DFT results

Zr₃GeO₈ (space group I4̄2m, no. 121), ε_biax = +2% in the (110) plane, all other strains zero; r2SCAN+D3(BJ)-ATM; computed lowest direct band-gap energy E_dir: 4.653 eV
plumbic oxide (space group I4₁/amd, no. 141); HSE06; computed band gap: 0.65 eV [expt.: PbO2 (β, P42/mnm): optical gap 1.7 eV]
Ge₃P₄ (space group P31c, no. 159); PBEsol (remark: doubtful); ⟨ε_∞⟩: 20.09; direction-averaged n(0): 4.482
Ba₂CuO₃ (space group Immm, no. 71); r2SCAN+SOC; density of states within about 0.2 eV of the Fermi energy: 0.115 states/eV per atom
Mn₃RhAs (space group P4̄m2, no. 115); PBEsol+DMFT; computed band gap: 0.00 eV
CaSc₂Se₄ (space group I422, no. 97); optB88-vdW; directionally averaged hole effective mass (harmonic mean): 0.934 m_e
ZrWSi (space group Fmmm, no. 69); PET-OMat-S (machine-learned potential); formation energy: -0.43 eV per atom
TaIr₂Cu (space group I4/mmm, no. 139); HSE06; formation energy: -0.56 eV per atom
barium platinate (space group P6₃mc, no. 186); r2SCAN; atomic volume: 15.7 Å³/atom
ordered Sr₀.₂Ca₀.₈O (space group C2/m, no. 12); PBEsol; v_t (polycrystal): 4.383 km/s; θ_D from the mean sound velocity: 596.5 K
Co2TaSi2 (space group I4/mmm); PET-OMat-S (machine-learned potential); bulk elastic modulus: 206 GPa
ordered Rb₀.₅Na₀.₅LiSe (space group P4mm, no. 99); optB88-vdW; computed lowest direct band-gap energy E_dir: 2.020 eV
Au₂CdSiTe₄ (space group I4̄2m, no. 121); BEEF-vdW; formation energy: -0.10 eV per atom
LaScOTe₂ (space group P4/nmm, no. 129); GAM; computed band gap: 0.00 eV
RhIr₃ (space group Cmmm, no. 65); HSE06; density of states within about 0.2 eV of the Fermi energy: 0.790 states/eV per atom; Fermi velocity averaged over the Fermi surface: 7.363 10⁵ m/s
Cu₈Ag (space group I4/mmm, no. 139); EAM (force field); bulk elastic modulus: 115 GPa
Hf₂Ti₂CN (space group Pm, no. 6); PBEsol; atomic volume: 14.0 Å³/atom
TaAlN (space group P4/nmm, no. 129); TPSS; formation energy: -0.59 eV per atom
Zr₂PbGeS₆Se₂ (space group Cm, no. 8), ε_biax = +1% in the (100) plane, all other strains zero; rVV10 (remark: without LO-TO splitting); top zone-centre optical mode: 494 cm-1
Li2InGaS3Se (space group P1); r2SCAN+D3(BJ)-ATM; directionally averaged hole effective mass (harmonic mean): 0.646 m_e
CaPdF6 (space group Fm-3m), +1% biaxial strain in the (111) plane; PBEsol; atomic volume: 17.7 Å³/atom [expt.: unstrained CaPdF6 (R-3): volume 14.18 Å³/atom (diffraction)]
KSnSb (space group P3m1, no. 156); HSE06; computed lowest direct band-gap energy E_dir: 0.675 eV
Sr2NiGe (space group R3m); LDA; atomic volume: 29.3 Å³/atom
W₇Ge (space group Pm3̄, no. 200); r2SCAN+SOC; atomic volume: 15.8 Å³/atom